* CsRbAgCl7 [I-4m2]: r²SCAN (remark: doubtful) average electronic part of the relative permittivity 4.945, n∞ (orientational average) 2.224
* O₄SnSr₂ [Cmce]: HSE06 calculated band gap 4.61 eV; vs experiment: optical gap 4.6 eV (roughly, at an unstated temperature, by optical absorption)
* Ba₃CaSe₄ [P4/mmm], ε = -4.5% along [110], all other strain components zero: r²SCAN (remark: without LO-TO splitting) top zone-centre optical mode 190 cm-1
* Ir₂Si₃ [P-3m1]: OFR2 electronic DOS in a window of about ±0.2 eV centered on the Fermi energy 0.226 states/eV per atom
* Al₃CaZn [I4mm]: AM05 mean atomic volume 19.4 Å3/atom
* AsIn₃PSb [Cm]: LDA (remark: doubtful: it includes the strain energy of another functional's geometry) enthalpy of formation -0.15 eV/atom
* InY₂ [P6₃/mmc], ε = +2.4% along [1-100], all other strain components zero: r²SCAN lowest ω_opt(Γ) (< 0 if imaginary) 68.06 cm-1
* AlGa₄In₂N₇ [Imm2]: r²SCAN lowest ω_opt(Γ) (< 0 if imaginary) 77.39 cm-1
* CdPbSe2 [C2/m]: r²SCAN (remark: doubtful) average electronic part of the relative permittivity 13.61, n∞ (orientational average) 3.690
* GeSiTi [C2/m]: HISS electronic DOS in a window of about ±0.2 eV centered on the Fermi energy 0.340 states/eV per atom
* AsB₅Bi₂P₂ [C2], at 5 GPa: r²SCAN lowest ω_opt(Γ) (< 0 if imaginary) 123.7 cm-1, average electronic part of the relative permittivity 11.71, n∞ (orientational average) 3.422
* BaSrCu4 [P6/mmm]: PET-OMat-S (machine-learned potential) shear modulus (VRH average) 19.81 GPa, E_VRH 51.03 GPa, single-crystal elastic constant C11 71.14 GPa, single-crystal elastic constant C12 35.28 GPa, single-crystal elastic constant C13 24.38 GPa, single-crystal elastic constant C33 55.88 GPa
* MoNTa [P4/nmm]: PET-MAD-S 1.6 (machine-learned potential) enthalpy of formation -0.89 eV/atom
* N₂Sc₃ [P-3m1]: PBEsol lowest ω_opt(Γ) (< 0 if imaginary) 153.4 cm-1, ρph(300 K) in the ab plane 11.57 μΩ cm, phonon resistivity ρph parallel to c at T = 300 K 78.38 μΩ cm, electron-phonon coupling constant λ 0.182, electron mean free path at 300 K 12.44 nm
* MoS₄Zr [Cm]: rVV10 lowest ω_opt(Γ) (< 0 if imaginary) 102.0 cm-1
* MgCuF4 [P21/c], on the lattice of MgAgF4: r²SCAN (remark: doubtful: two programs disagree under PBEsol) nearest-neighbor distance averaged over all atoms 1.960 angstrom, avg. NN distance at the Cu site (4 neighbors) 1.969 angstrom
* SSe₂TeZn₄ [Pmm2]: r²SCAN enthalpy of formation -0.78 eV/atom
* BaCa3ZnTe5 [Cm]: PBEsol avg. NN distance at the Zn site (6 neighbors) 3.077 angstrom
* CsS₂Sc [R-3m]: GW (G0W0 from r2SCAN) calculated band gap 3.27 eV
* Pt₃Ta [Pm-3m], using the TaRu₃ cell parameters: BLYP electronic DOS in a window of about ±0.2 eV centered on the Fermi energy 1.312 states/eV per atom, ⟨vF⟩ 2.547 10⁵ m/s
* Pt₅Zn [C2/m]: r²SCAN lowest ω_opt(Γ) (< 0 if imaginary) 65.13 cm-1
* Li₆S₂Se [I4/mmm], +1.5% biaxial strain in (001), no Poisson relaxation: PBEsol lowest ω_opt(Γ) (< 0 if imaginary) 115.4 cm-1, average electronic part of the relative permittivity 4.097, n∞ (orientational average) 2.024, Δn (ne − no) -0.003
* CuMoPtTi [Pmmm]: PBEsol intrinsic resistivity at 300 K 17.2 μΩ cm
* C₂Ge₅Si₆Sn [R3m]: r2SCAN+rVV10 enthalpy of formation 0.26 eV/atom
* Ag₃AlGa₂Li₃Sc₃ [Imm2]: HSE06 (remark: doubtful: the gap is so narrow that the bands may be crossed or inverted) calculated band gap 0.10 eV
* Ag₂ScZn [P4mm]: LDA enthalpy of formation -0.21 eV/atom
* Hf₂Nb₃S₁₂V₃ [P1]: HSE06 calculated band gap 1.35 eV
* Pb₂STe₄Zn₃ [R3m]: HSE06 mean atomic volume 32.9 Å3/atom
* Heusler AlCo₂Ti: r²SCAN lowest ω_opt(Γ) (< 0 if imaginary) 237.1 cm-1
* ZrIr2In [P4/mmm]: PBEsol enthalpy of formation -0.54 eV/atom
* TaAlB4 [P6/mmm]: PBEsol enthalpy of formation -0.40 eV/atom
* AuAs [Cmcm], on the lattice of AuSb: HSE06 (remark: doubtful: it relaxed to a cell whose proportions differ from the given one's by over 8%) electronic DOS in a window of about ±0.2 eV centered on the Fermi energy 0.393 states/eV per atom, ⟨vF⟩ 5.463 10⁵ m/s